{"compound": "PdCuAuSn", "space_group": "Pmm2", "method": "DFT-PBEsol", "average volume per atom [Å^3/atom]": 16.0}
{"compound": "HgZnSe₂", "space_group": "P3m1, No. 156", "method": "DFT-PBEsol", "average volume per atom [Å^3/atom]": 25.6}
{"compound": "cubic GeTe", "method": "DFT-r2SCAN", "average volume per atom [Å^3/atom]": 26.7, "experiment": "volume 26.81 Å³/atom (diffraction)"}
{"compound": "zinc-blende AlAs", "method": "PBE+D3(BJ)", "average volume per atom [Å^3/atom]": 22.9, "experiment": "volume 22.67 Å³/atom (diffraction)"}
{"compound": "La₂Fe₂Zn₃Sn", "space_group": "Cmcm, No. 63", "method": "DFT-PBE", "average volume per atom [Å^3/atom]": 21.2}
{"compound": "MgTiGeO5", "space_group": "Amm2", "system": "+4.5% biaxial strain in the (100) plane", "method": "DFT-PBEsol", "average volume per atom [Å^3/atom]": 11.7}
{"compound": "Ga₂AlN₃", "space_group": "Imm2, No. 44", "system": "ε_[010] = +2%, uniaxial", "method": "PET-OMat-S (machine-learned potential)", "average volume per atom [Å^3/atom]": 11.5}
{"compound": "HfRu2IrO8", "space_group": "C2/m", "system": "-1.2% uniaxial strain along [100]", "method": "DFT-PBE", "average volume per atom [Å^3/atom]": 11.3}
{"compound": "CaZn₅O₆", "space_group": "P4̄m2, No. 115", "method": "rigid-ion Morse (force field)", "average volume per atom [Å^3/atom]": 12.6}
{"compound": "AuHgPb₈", "space_group": "C222, No. 21", "system": "+1.5% biaxial strain parallel to (010)", "method": "DFT-PBE", "average volume per atom [Å^3/atom]": 31.6}
{"compound": "delta′-NbN", "system": "starting from the NiAs-type structure", "method": "MACE-MPA-0 (machine-learned potential)", "average volume per atom [Å^3/atom]": 10.9, "experiment": "volume 10.55 Å³/atom (diffraction)"}
{"compound": "Sr₃HfRuO₇", "space_group": "I4mm, No. 107", "system": "+0.8% biaxial strain parallel to (001)", "method": "DFT-PBE", "average volume per atom [Å^3/atom]": 14.4}